First-principles data

formula, symmetry, functional, cell volume per atom [Å³ per atom], experiment
GeZrO4, Pmmn, DFT-PBE, 11.1, GeZrO4 (I41/a): volume 10.41 Å³/atom (diffraction)